Computed values

r2SCAN meta-GGA gives monoclinic In5TlS6 [No. 11] a cell volume per atom of 25.7 Å3/atom.

DFT (PBEsol) gives tetragonal ZrHfN2 [No. 123] a cell volume per atom of 11.6 Å3/atom.

r2SCAN meta-GGA predicts that orthorhombic Au3Y2La [No. 65] has a cell volume per atom of 24.3 Å3/atom.

r2SCAN+rVV10 gives tetragonal Ni2SrAs2 [No. 139] a cell volume per atom of 17.8 Å3/atom.

r2SCAN meta-GGA gives orthorhombic Ga3Fe3Mn2 [No. 47] a cell volume per atom of 12.9 Å3/atom.

Experiment gives RbYSe2O6 (Pnma) a volume of 17.33 Å³/atom (298 K, diffraction). r2SCAN+rVV10 gives orthorhombic RbYSe2O6 [No. 62] a cell volume per atom of 16.8 Å3/atom.

r2SCAN meta-GGA predicts that cubic InSc3O [No. 221] has a cell volume per atom of 17.4 Å3/atom.

r2SCAN meta-GGA gives trigonal NiFe5 [No. 164] a cell volume per atom of 11.6 Å3/atom.

r2SCAN meta-GGA gives cubic spinel In2ZnO4 a cell volume per atom of 12.7 Å3/atom.

r2SCAN meta-GGA gives tetragonal Sn2Cd4Sr [No. 136] a cell volume per atom of 26.6 Å3/atom.

Experimentally, Ni2V (Immm) has a volume of 11.57 Å³/atom (diffraction). r2SCAN meta-GGA gives MoPt2-type Ni2V a cell volume per atom of 11.1 Å3/atom.

r2SCAN+rVV10 gives cubic VTa [No. 221] a cell volume per atom of 15.9 Å3/atom.